Simulation summary

La₇Cu₁₆FeO₃₂ in C2, monoclinic
functional: r2SCANh
V/N: 11.7 Å3/atom

K2Mo2O7 in P-1
functional: HSE06
V/N: 16.5 Å3/atom
measured: volume = 15.79 Å³/atom (diffraction)

HfTiPd₆ in P6₃/mmc, hexagonal
functional: r²SCAN
V/N: 15.3 Å3/atom

SrMnZr7O16 in P1
functional: r2SCAN0
V/N: 12.3 Å3/atom

iron dioxide in P4₂/mnm, tetragonal
functional: r²SCAN
V/N: 9.8 Å3/atom
measured: FeO2 (P1): volume = 14.21 Å³/atom (diffraction)

Sc3C in R-3m
functional: r²SCAN
V/N: 20.0 Å3/atom

Ca₃Ag₂Ga₉ in Pmmn, orthorhombic
functional: r²SCAN
V/N: 19.3 Å3/atom

Li2ZnGeO4 in Pc
functional: r2SCAN+rVV10
V/N: 10.7 Å3/atom